First-principles data

Crystal & Symmetry & measured & Theory & Result \\
\hline
K$_{6}$VBr$_{8}$ (potassium vanadium bromide) & Fm$\bar{3}$m, #225 & - & hybrid DFT (HSE06) & calculated direct gap E$_{g}$^dir 4.00 eV \\
YAlSe3 & Pm & - & hybrid DFT (HSE06) & calculated direct gap E$_{g}$^dir 2.41 eV; calculated E$_{g}$ (with SOC) 2.31 eV \\
Na3Li3MgBr8 & R-3m & - & hybrid DFT (HSE06) & calculated direct gap E$_{g}$^dir 5.69 eV; calculated E$_{g}$ (with SOC) 5.51 eV; calculated minimum vertical band gap in the presence of SOC 5.51 eV \\
Mg$_{5}$I$_{2}$O$_{12}$ & P1, #1 & - & hybrid DFT (HSE06) & calculated direct gap E$_{g}$^dir 4.49 eV; calculated E$_{g}$ (with SOC) 4.49 eV; calculated minimum vertical band gap in the presence of SOC 4.49 eV \\
Li2ScTiO4 & Imm2 & - & hybrid DFT (HSE06) & calculated direct gap E$_{g}$^dir 1.88 eV \\
TlMgMnCl$_{5}$ (thallium magnesium manganese chloride) & C2/c, #15 & - & hybrid DFT (HSE06) & calculated direct gap E$_{g}$^dir 5.27 eV; calculated E$_{g}$ (with SOC) 4.97 eV \\
SrTiO$_{3}$ (strontium titanium oxide) & P6$_{3}$/mmc, #194 & SrTiO3 (Pm-3m): band gap = 3.2 eV (powder, photoelectrochemical photocurrent spectrum); SrTiO3 (cubic perovskite, Pm-3m): smallest direct gap = 3.75 eV & GW (G0W0@r²SCAN) & calculated direct gap E$_{g}$^dir 3.67 eV; quasiparticle renormalization factor Z at the VBM 0.74; renormalisation factor Z at the conduction-band minimum 0.75; calculated E$_{g}$ (with SOC) 3.67 eV; calculated minimum vertical band gap in the presence of SOC 3.67 eV \\
ZrCl$_{3}$ (zirconium chloride) & C2/m, #12 & - & hybrid DFT (HSE06) & calculated direct gap E$_{g}$^dir 1.47 eV; calculated E$_{g}$ (with SOC) 1.27 eV \\